When MnInAl in P42/mmc is calculated with HSE06 (remark: not the ground state; doubtful), the Voigt–Reuss–Hill shear modulus is 31.56 GPa, the VRH-averaged elastic modulus E is 78.26 GPa, the elastic stiffness constant C11 is 105.0 GPa, the elastic stiffness constant C12 is -6.78 GPa, the elastic stiffness constant C13 is 43.56 GPa and the elastic stiffness constant C33 is 95.52 GPa.
When orpiment (diarsenic trisulfide) is calculated with r²SCAN+D3(BJ), the average volume per atom is 23.6 Å³/atom. As measured, As2S3 (P21/c) has a volume of 23.38 Å³/atom (diffraction).
We ran AM05 on Ag5Pt in Pmmm (remark: doubtful: it includes the strain energy of another functional's geometry) and found that its formation energy is 0.02 eV atom⁻¹.
When BaIrAsO6 in P312 is calculated with SOGGA, the magnetization M is 0.22 μB per atom.
We ran DD-r²SCANH on LiTaRuSn in F-43m and found that its calculated lowest direct bandgap is 1.885 eV.
When bismuth(III) bromide in C2/m (biaxially strained by +0.5% in the (001) plane) is calculated with HISS, the calculated band-gap energy is 3.74 eV.
We ran HSE06+D3(BJ) on Bi3AsS2Se4 in Cm and found that its effective mass of electrons is 0.22 m_e.
We ran r²SCANh on In2Al2As3Sb in R3m and found that its calculated band-gap energy is 0.40 eV.
We ran mBEEF on Li2BeS2 in Ibam and found that its effective mass of electrons is 0.88 m_e.
We ran r²SCAN0 on Mg5ZnSe2Te4 in P3m1 and found that its average volume per atom is 29.9 Å³/atom.
We ran r2SCAN on WPd2 in Immm and found that its bulk elastic modulus is 262 GPa.
We ran AM05 on La2Co3AgSi4 in C222 (remark: doubtful: it includes the strain energy of another functional's geometry) and found that its formation energy is -0.64 eV atom⁻¹.
We ran r2SCAN on CuHfO3 in R3c and found that its magnetization M is 0.20 μB per atom.
We ran SCAN+rVV10 on Mg2Bi2O7 in C2/m and found that its effective mass of electrons is 0.23 m_e.
When In8SnPb in C2/m is calculated with optB88-vdW, the mean density of states in a window of roughly ±0.2 eV centred on EF is 0.444 states/eV per atom.
When NaAsTe2 in R-3m is calculated with PET-OMat-S (machine-learned potential), the Voigt–Reuss–Hill shear modulus is 15.96 GPa, the VRH-averaged elastic modulus E is 40.80 GPa, the elastic stiffness constant C11 is 61.63 GPa, the elastic stiffness constant C12 is 18.63 GPa, the elastic stiffness constant C13 is 19.89 GPa and the elastic stiffness constant C33 is 40.74 GPa.